monoclinic As2Te3 / PBE+D3 / lattice parameter a 14.075 Å / lattice parameter b 4.033 Å / c 9.746 Å / lattice parameter β 96.25 degrees [observed: a = 14.4 Å (300 K, on the paper's own axes)]
MoPt (Pmma) / vdW-DF-cx / average volume per atom 15.0 A^3/atom
Li3NiCoMnO6 (C2) / BLYP / average volume per atom 8.8 A^3/atom
Pb2(VO)3(SeO3)5 (Pnma) / r2SCAN+D4 / lattice parameter a 16.840 Å / lattice parameter b 10.721 Å / c 9.015 Å [observed: a = 17.013, b = 10.71, c = 9.059 Å (293 K, diffraction, on the paper's own axes)]
A15 Cr3Ir / hybrid DFT (HSE06) / ΔEf 0.10 eV atom⁻¹
tetragonal zircon BiVO4 (I41/amd) / rev-vdW-DF2 / average volume per atom 14.5 A^3/atom [observed: volume = 14.63 Å³/atom (diffraction)]
CsCl-type ZrRu / r2SCAN+D4 / net magnetization 0.00 Bohr magnetons per atom
β-FeB (Pnma) / vdW-DF3-opt2 / net magnetization 0.57 Bohr magnetons per atom [observed: net moment = 0.55 μB/atom (from magnetic isotherms, on a polycrystal)]